Simulation summary

TaC [P3m1], at 2 GPa / r²SCAN / density of states within about 0.4 eV of the Fermi energy 0.372 states/eV per atom
monoclinic Ge<sub>3</sub>Si<sub>3</sub>N<sub>8</sub> [Pm, monoclinic], ε_[100] = -0.75%, uniaxial / GGA-PBEsol / mean atomic volume 11.4 Å^3/atom
Pd / LDA / compression modulus 227 GPa [measured: bulk modulus 189 GPa (fcc, 293 K, adiabatic)]
SiSn [P63mc], at 8 GPa / GGA-PBEsol / mean atomic volume 24.3 Å^3/atom
rhombohedral ZnGaInO<sub>4</sub> [R3m, rhombohedral] / LDA / calculated E<sub>g</sub>^dir 0.933 eV [measured: ZnGaInO4 (R-3m): band gap 3.5 eV (single crystal)]
hexagonal NiRuPd<sub>2</sub>Ge<sub>2</sub> [P-6m2, hexagonal], under 5 GPa / GGA-PBEsol / change in cell volume -2.324 %
monoclinic Zr<sub>3</sub>Hf<sub>5</sub>N<sub>8</sub> [Cm, monoclinic] / GGA-PBEsol / formation enthalpy -1.98 eV per atom
BiSBr, two-dimensional (2D) nanosheet / GGA-PBE / calculated energy gap 1.74 eV
cubic AlMn [Pm-3m, cubic] / GGA-PBEsol / density of states within about 0.2 eV of the Fermi energy 1.015 states/eV per atom / average electron speed at the Fermi level 2.652 10⁵ m/s / DOS spin polarization near E<sub>F</sub> -82.97 % / maximum site-projected spin moment 1.794 μ_B [measured: AlMn (τ, P4/mmm): ordered moment 1.94 μB (for Mn)]
δ-Ni<sub>3</sub>Nb / r²SCAN / calculated energy gap 0.00 eV
Ga₄TeSeS₂ [P3m1] / PET-OMAD-S+D3(BJ) (machine-learned potential) / lowest zone-center optical phonon frequency (negative if imaginary) 16.66 1/cm
LaCrTeO6 [P-31c] / GGA-PBEsol / mean atomic volume 13.3 Å^3/atom
AlN [F-43m] / GGA-PBE / static k value 8.6 [measured: AlN (F-43m): static permittivity 8.07 (film, from the ellipsometric dielectric function)]
tetragonal SrTiO3 [I4/mcm] / mBJ (remark: doubtful) / conduction-band effective mass 0.83 mₑ [measured: electron mass 1.5 m_e (single crystal, quantum oscillations)]
Cu2O [Pn-3m], +2.4% biaxial strain in the (001) plane, other dimensions held / RPBE / strain energy E<sub>s</sub> 9.269 meV/atom / average of the two in-plane principal stresses (tension taken as positive) 4.154 GPa
rhombohedral SnPb [R-3m, rhombohedral], (10-10) biaxial strain, ε = -1.5% / GGA-PBEsol / density of states within about 0.2 eV of the Fermi energy 0.512 states/eV per atom / average electron speed at the Fermi level 13.48 10⁵ m/s / average of the two in-plane principal stresses (tension taken as positive) 0.096 GPa
NaCl-type InAs / GGA-PBEsol / formation enthalpy -0.06 eV per atom [measured: InAs (ZnS type, F-43m): formation enthalpy -57.7 kJ/mol, or -0.299 eV/atom (298 K)]
trigonal AlGaNP [P3m1, trigonal], biaxially strained by +2% in the (0001) plane, cell otherwise fixed / r²SCAN / strain energy E<sub>s</sub> 10.92 meV/atom / average of the two in-plane principal stresses (tension taken as positive) 5.530 GPa
MgSn<sub>3</sub>O<sub>4</sub>, two-dimensional (2D) nanosheet, both in-plane lattice constants changed by +1.5% / PBE+D3(BJ) / strain energy E<sub>s</sub> 3.746 meV/atom / mean in-plane 2D stress (positive = tensile) 1.156 N/m
tetragonal Ni<sub>3</sub>Co<sub>3</sub>FeMn [P-4m2, tetragonal], under 6 GPa / MEAM (force field) / mean atomic volume 11.0 Å^3/atom
InS, sheet / HSE06@PBE / calculated energy gap 2.71 eV
rhombohedral AsAlNSb [R3m, rhombohedral] / GGA-PBEsol (remark: without LO-TO splitting) / top zone-centre optical mode 678 1/cm
tetragonal WMgSr<sub>2</sub>O<sub>6</sub>, (001) biaxial strain, ε = -3% / r²SCAN (remark: without LO-TO splitting) / top zone-centre optical mode 883 1/cm [measured: unstrained WMgSr2O6 (I4/m): highest zone-centre phonon 857 cm⁻¹ (powder, Raman)]
orthorhombic Zn<sub>2</sub>CdMgO<sub>4</sub> [Amm2, orthorhombic], ε_[010] = +1.6%, uniaxial / GW (G₀W₀@PBE) / calculated E<sub>g</sub>^dir 1.718 eV
orthorhombic CdSb [Pbca, orthorhombic], (001) biaxial strain, ε = +1.5% / LDA / mean atomic volume 28.0 Å^3/atom [measured: unstrained CdSb (Pbca): volume 28.46 Å³/atom (diffraction)]
tetragonal Sn<sub>3</sub>Si<sub>7</sub> [I-4m2, tetragonal], ε_[001] = -0.75%, uniaxial / optB88-vdW / density of states within about 0.2 eV of the Fermi energy 0.129 states/eV per atom
trigonal Pb<sub>13</sub>Si<sub>3</sub> [P3m1, trigonal] / LDA / density of states within about 0.4 eV of the Fermi energy 0.419 states/eV per atom
tetragonal Nb<sub>2</sub>SiN [P4/mmm, tetragonal], [110]–[001] shear strain: +1.5% / GGA-PBE / density of states within about 0.2 eV of the Fermi energy 0.618 states/eV per atom / average electron speed at the Fermi level 5.436 10⁵ m/s / strain energy E<sub>s</sub> 0.646 meV/atom / stress in shear 0.991 GPa
monoclinic As<sub>4</sub>S<sub>3</sub>Te<sub>3</sub> [C2/m, monoclinic] / r2SCAN+D3(BJ) / formation enthalpy 0.00 eV per atom
cubic Ni<sub>16</sub>W<sub>6</sub>Si<sub>7</sub> [Fm-3m, cubic] / GGA-PBE / magnetization M 0.00 μB/atom
rutile SnO<sub>2</sub> [P4<sub>2</sub>/mnm, tetragonal], ε_[100] = +2%, uniaxial / GGA-PBEsol / directional harmonic mean hole mass ⟨1/m<sub>h</sub>*⟩⁻¹ 1.583 mₑ / strain energy E<sub>s</sub> 1.589 meV/atom / uniaxial normal stress (compression negative) 2.223 GPa
tetragonal GaLa<sub>6</sub>Mg [P4/mmm, tetragonal] / GGA-PBE / density of states within about 0.2 eV of the Fermi energy 1.238 states/eV per atom